When a nanosheet of ZnBi2Te4 (#166) (1-layer) is calculated with rev-vdW-DF2, the electron affinity is 4.66 eV.

When the NaCl-type YbTe(001) surface (9.3 Å slab) is calculated with r2SCAN+D4 (remark: 4f levels left out), the electron affinity is 2.88 eV.

We ran PBE on the (11-20) surface of MgZnSe2 (P3m1) (4.1 Å film) and found that its electron affinity is 3.33 eV.

When a sheet of Ge2SSe (Pmc21) (3 layers) is calculated with PBE0@PBE (remark: doubtful), the electron affinity is 3.28 eV.

When a (110) film of SrTe (about 9 Å thick, with Zn for the outermost Sr) is calculated with LDA, the electron affinity is 5.62 eV.

When the InN(11-20) surface (3.5 Å slab) is calculated with PBEsol, the electron affinity is 4.45 eV. As measured, InN (P63mc) has an electron affinity of 5.8 eV.

When a nanosheet of Sb2Te3 (#166) (1-layer) is calculated with LDA, the electron affinity is 4.21 eV.

When the (010) surface of In2GaSb3 (Imm2) (13.5 Å film) is calculated with r2SCAN+rVV10, the electron affinity is 4.15 eV.

We ran r2SCAN+rVV10 on a nanosheet of WS2 (#194) (layer count 2) and found that its electron affinity is 3.98 eV. In the lab, WS2 (R3m) shows an electron affinity of 3.62 eV (film, 1 layer, inverse photoemission with UPS).

When the (100) surface of Ge6Si (C2/m) (16.3 Å film, hydrogen-capped) is calculated with r2SCAN+rVV10, the electron affinity is 3.78 eV.

We ran PBEsol on a (11-20)-oriented slab of AlSb (~11 Å thick, outermost Sb replaced by P) and found that its electron affinity is 4.08 eV.

We ran SCAN on the ordered AlAs0.5Sb0.5(11-20) surface (#160) (12.6 Å slab) and found that its electron affinity is 4.30 eV.

We ran HSE06 on a sheet of In2SbCl (P-6m2) (1 layer) and found that its electron affinity is 3.55 eV.

We ran PBE on the 4H-ZnS(11-20) surface (5.7 Å slab) and found that its electron affinity is 3.13 eV. In the lab, ZnS (phase not stated) shows an electron affinity of 4 eV.

We ran HSE06 on the (11-20) surface of KO3Br (R3m) (17.8 Å film) (remark: doubtful: the run may have ended in a false, metastable or unconverged electronic or spin state) and found that its electron affinity is 1.93 eV.

We ran HSE06 on a nanosheet of PbBr2 and found that its electron affinity is 3.78 eV.